Task: estimate the r2SCAN+rVV10 result for O3-NaScO₂.
Answer: volume 12 Å³ per atom
In experiments on NaScO2 (R-3m), the volume is 11.77 Å³/atom (diffraction).

Q: What does DFT (r2SCAN) give for L12 Ni₃Cu?
A: The volume is 11 Å³ per atom.

Task: estimate the r2SCAN+rVV10 result for 4Hb-TaSe₂ (P6₃/mmc).
Answer: volume 22 Å³ per atom
When it is measured, the volume is 21.67 Å³/atom (diffraction).

Task: estimate the DFT (r2SCAN) result for lanthanum tin oxide (La₆Sn₃O₂) (I4/mmm).
Answer: volume 29 Å³ per atom

Q: What does DFT (r2SCAN) give for uranium germanide (UGe₃) (Pm3̄m) (no spin)?
A: The volume is 18 Å³ per atom.
Measurements on UGe3 (Pm-3m) find a volume of 18.60 Å³/atom (diffraction).

Q: What does r2SCANh give for PbZn7Ga16Ge8N32 (I-42m)?
A: The volume is 11 Å³ per atom.

Q: What does DFT (r2SCAN) give for hexagonal elpasolite Cs2NaAlF6 (R-3m)?
A: The volume is 16 Å³ per atom.
Experimentally, Cs2NaAlF6 (R-3m) has a volume of 16.42 Å³/atom (diffraction).

Task: estimate the DFT (PBEsol) result for TiTa₃Nb₂ intermetallic (Cmmm).
Answer: volume 17 Å³ per atom